- NdNi2Si2 in I4/mmm, tetragonal: r2SCAN volume 15.6 Å³ per atom [measured: volume 15.47 Å³/atom (diffraction)]
- FeC3 in Immm, orthorhombic: r2SCAN volume 9.3 Å³ per atom
- Sn7Nb4O24 in C2/m, monoclinic: r2SCAN volume 12.3 Å³ per atom
- TlAlO2 in R32, rhombohedral: r2SCAN volume 14.8 Å³ per atom [measured: TlAlO2 (R-3m): volume 14.90 Å³/atom (diffraction)]